First-principles data

compound  space group  method  atomic volume [Å^3/atom]  observed
AgZnGaS3  Cm  r²SCAN  21  -
stannite-type CuZn2InSe4  -  r²SCAN  24  -
BaLaCuO2(BO3)  P4bm  r²SCAN  13  volume 12.96 Å³/atom (diffraction)
W2As2O9  Cmce  r2SCANh  13  -
ordered Hg0.5Cd0.5Te0.25Se0.75  C2  r2SCAN+rVV10  30  -
Bi3AsTe3S3  Cm  rev-vdW-DF2  29  -
TaNb2O6  P42/mnm  HSE06  12  -
SrPtIn4  Cmcm  r2SCAN+rVV10  24  -
Ta3AlC2  P63/mmc  r²SCAN  13  volume 13.32 Å³/atom (293 K, diffraction)
Ag2BeSnTe4  I-42m  r2SCAN+rVV10  30  -
La3BiTe2  Cmmm  r2SCAN+rVV10  35  -
Pd5AuSn3  P63/mcm  r²SCAN  17  -
AgTaWO6  Pna21  HSE06  15  -
chiolite-type K5V3F14  -  r2SCAN+U  15  -
Pb2Sb2S5  Pnma  HSE06+D3  24  -
CaGeTe2  R-3m  optB86b-vdW  30  -
Sr(NO3)2  Pa-3  r²SCAN  13  volume 13.23 Å³/atom (diffraction)
Sr2Ni(SeO3)3  P-1  r2SCAN+U  15  -
Co3NiAlGe3  R3  r²SCAN  12  -
NiMn2V3(PO4)6  R3  r2SCAN+U  12  -
Sr2SiS4  P21/m  r²SCAN  25  -
Ga3O3N  R-3m  GGA-PBEsol  10  -
perovskite LaZrO2N  -  r²SCAN  14  -
Co2Ni  Pnma  r²SCAN  11  -